Simulation summary

| Compound | Symmetry | Case | experiment | Functional | Result |
|---|---|---|---|---|---|
| Al2GaN3 | P-3m1, no. 164 | - | Al2GaN3 (alloy, P63mc): refractive index = 2.176 (film, in the basal plane, prism coupling at 632.8 nm) | DFT (PBEsol) | lowest q = 0 optical phonon frequency ν_opt (minus sign if imaginary) 168.2 cm⁻¹; mean high-frequency relative permittivity 5.905; orientationally averaged refractive index in the long-wavelength limit 2.430; birefringence (ne − no) 0.004 |
| AlGaP2 | R3m, no. 160 | - | - | DFT (PBEsol) | lowest q = 0 optical phonon frequency ν_opt (minus sign if imaginary) 89.93 cm⁻¹ |
| rutile SnO2 | P42/mnm, no. 136 | +1.5% (110) biaxial strain | - | DFT (PBEsol) | lowest q = 0 optical phonon frequency ν_opt (minus sign if imaginary) 118.7 cm⁻¹ |
| Zr3Ge3N8 | R3, no. 146 | - | - | PET-OMat-S+D3(BJ) (machine-learned potential) | lowest q = 0 optical phonon frequency ν_opt (minus sign if imaginary) 75.18 cm⁻¹ |
| CdSnSSe | - | 2D sheet | - | AM05 | lowest q = 0 optical phonon frequency ν_opt (minus sign if imaginary) 59.71 cm⁻¹ |
| CSi9 | I-4m2, no. 119 | - | - | PET-OMAD-S (machine-learned potential) | lowest q = 0 optical phonon frequency ν_opt (minus sign if imaginary) 100.7 cm⁻¹ |
| 4H-Cu | P63/mmc, no. 194 | uniaxial strain ∥ [11-20]: +1.5% | - | DFT-LDA | lowest q = 0 optical phonon frequency ν_opt (minus sign if imaginary) 82.59 cm⁻¹ |
| InAgSe2 | P3m1, no. 156 | - | - | DFT (PBEsol) | lowest q = 0 optical phonon frequency ν_opt (minus sign if imaginary) 26.44 cm⁻¹ |
| rocksalt TiN | - | -4.5% (001) biaxial strain | - | MEAM (force field) | lowest q = 0 optical phonon frequency ν_opt (minus sign if imaginary) 320.9 cm⁻¹ |
| willemite-II Si3N4 | I-43d | - | - | DFT-LDA | lowest q = 0 optical phonon frequency ν_opt (minus sign if imaginary) 272.4 cm⁻¹ |
| trigonal Te | P3121 | +1.5% biaxial strain in the (0001) plane | - | PBEsol+D3 | lowest q = 0 optical phonon frequency ν_opt (minus sign if imaginary) 77.84 cm⁻¹ |
| ZrHfMg2O6 | Fm-3m, no. 225 | - | - | SevenNet-0 (machine-learned potential) | lowest q = 0 optical phonon frequency ν_opt (minus sign if imaginary) -281.4 cm⁻¹ |
| PtTiS4 | P2/m, no. 10 | - | - | MACE-MPA-0+D3(BJ) (machine-learned potential) | lowest q = 0 optical phonon frequency ν_opt (minus sign if imaginary) -65.75 cm⁻¹ |
| TaTiC2 | Pmmn, no. 59 | - | - | r2SCAN meta-GGA | lowest q = 0 optical phonon frequency ν_opt (minus sign if imaginary) 121.3 cm⁻¹ |
| WC-type TaN | - | uniaxial strain ∥ [0001]: +3.6% | - | DFT (PBEsol) | lowest q = 0 optical phonon frequency ν_opt (minus sign if imaginary) 490.5 cm⁻¹ |
| RuNiCl6 | - | sheet | - | MACE-MPA-0 (machine-learned potential) | lowest q = 0 optical phonon frequency ν_opt (minus sign if imaginary) 97.55 cm⁻¹ |
| ScB2 | P6/mmm, no. 191 | constrained to the YB2 lattice | - | DFT (PBEsol) | lowest q = 0 optical phonon frequency ν_opt (minus sign if imaginary) 271.2 cm⁻¹ |
| SnSiC2 | P-4m2, no. 115 | - | - | SevenNet-0 (machine-learned potential) | lowest q = 0 optical phonon frequency ν_opt (minus sign if imaginary) 235.4 cm⁻¹ |
| TiHfN2 | P-6m2, no. 187 | - | - | PET-MAD-S 1.6 (machine-learned potential) | lowest q = 0 optical phonon frequency ν_opt (minus sign if imaginary) 196.7 cm⁻¹ |
| AgIO3 | P63 | - | - | MACE-MPA-0 (machine-learned potential) | lowest q = 0 optical phonon frequency ν_opt (minus sign if imaginary) 30.36 cm⁻¹ |
| AgNi | Cmmm, no. 65 | - | - | MACE-MPA-0 (machine-learned potential) | lowest q = 0 optical phonon frequency ν_opt (minus sign if imaginary) -58.19 cm⁻¹ |
| LaRu2Ge2 | I4/mmm | - | - | MACE-MPA-0 (machine-learned potential) | lowest q = 0 optical phonon frequency ν_opt (minus sign if imaginary) 71.22 cm⁻¹ |
| TiZrSiGe | Pmm2, no. 25 | - | - | PET-OMat-S (machine-learned potential) | lowest q = 0 optical phonon frequency ν_opt (minus sign if imaginary) -58.07 cm⁻¹ |
| D022 Al3Ti | - | - | - | DFT-LDA | lowest q = 0 optical phonon frequency ν_opt (minus sign if imaginary) 206.8 cm⁻¹ |